Simulation summary

crystal; symmetry; system; method; remark; calculated energy band gap [eV]; measured
WPt4; I4/m; (110) surface, 13.2 Å film; r²SCAN+D3(BJ)-ATM+SOC; -; 0.00; -
TiW3; Fm-3m; (110) surface, 8.9 Å film; DFT-HSE06; -; 0.00; -
Ti2RuNiGe2; Pmn21; (100) surface, 7.6 Å film; DFT-r2SCAN; -; 0.00; -
ThC; -; (001) film, about 8 Å thick, with Y for the outermost Th; DFT-HSE06; -; 0.00; -
Rh2Sn3; P6_3/mmc; (11-20) facet, slab thickness = 6.3 Å; HSE12s; -; 0.00; -
Sr2NiGe2; C2/m; -; DFT-PBEsol; -; 0.00; -
Ga4C3; C2/m; -; r²SCAN0; -; 1.91; -
Zr3Co2PdAl3; P-62m; -; DFT-HSE06; -; 0.00; -
Zr6SiSb2; P-62m; (10-10) facet, slab thickness = 6.5 Å; vdW-DF2; -; 0.00; -
HfAg; P4/nmm; (001) facet, slab thickness = 13.1 Å; r²SCAN+SOC; -; 0.00; -
BaLa2Se3; P-3m1; (10-10) facet, slab thickness = 11.3 Å; r²SCAN+rVV10; -; 0.00; -
YGaI4; C2/m; -; DFT-HSE06; -; 1.84; -
AgCuAl2Se4; Amm2; -; B1WC; -; 1.76; -
Mn2Fe4Co; R3m; -; r²SCAN+rVV10; -; 0.00; -
α-titanium; P6_3/mmc; (10-11) facet, slab thickness = 19.8 Å; DFT (LDA); -; 0.00; bulk Ti (P63/mmc): band gap 0 eV (a metal, no gap)
La2Au; Pnma; (001) facet, slab thickness = 18.8 Å; HSE03; -; 0.00; -
CSi7; C2/m; (100) facet, slab thickness = 7.5 Å; MS-B86bl; -; 0.00; -
CdZn3S4; Cm; (010) facet, slab thickness = 7.7 Å; DFT-PBEsol; -; 2.39; Cd0.25Zn0.75S (alloy, P63mc): band gap 3.2 eV (film, optical absorption)
BaSb2P; C2/m; -; SOGGA11; doubtful: it relaxed to a cell whose proportions differ from the given one's by over 8%; 0.00; -
FrAsH; C2/m; (010) surface, 5.7 Å film; HSEsol; -; 1.16; -
Ag2In3Sn2; C2/m; (100) facet, slab thickness = 8.3 Å; DFT-PBEsol; -; 0.00; -
HfTa4Ir5; P4/mmm; (110) facet, slab thickness = 8.1 Å; HSEsol; -; 0.00; -
Sc4AsPSe2; P2/m; -; r²SCAN+D3(BJ); -; 0.00; -
β-RbCrCl3; -; (100) facet, slab thickness = 18.0 Å; DFT-HSE06; not the ground state; 3.03; -
Rb2NbO3F; I4mm; (100) facet, slab thickness = 6.0 Å; DFT-HSE06; -; 2.65; -
Sn6As2PSe6; C2/m; -; DFT (LDA); -; 0.00; -
Y2IrSi; Amm2; -; HSE12; -; 0.00; -
InAlN2; Pna2_1; (010) facet, slab thickness = 10.0 Å; HSEsol; -; 2.41; Al0.5In0.5N (alloy, wurtzite, P63mc): optical gap 2.56 eV (film, sputtered on sapphire, degenerate n-type 10^20-10^21 cm-3, Burstein-Moss shifted)
Ta11W; Cmmm; (010) facet, slab thickness = 20.8 Å; HISS; -; 0.00; -
SrCa5S6; C2/m; (010) facet, slab thickness = 12.1 Å; DFT-HSE06; -; 3.07; -
TiBi2; Fddd; -; HISS; -; 0.00; -
CoAl3; P63/mmc; -; DFT-HSE06; -; 0.00; -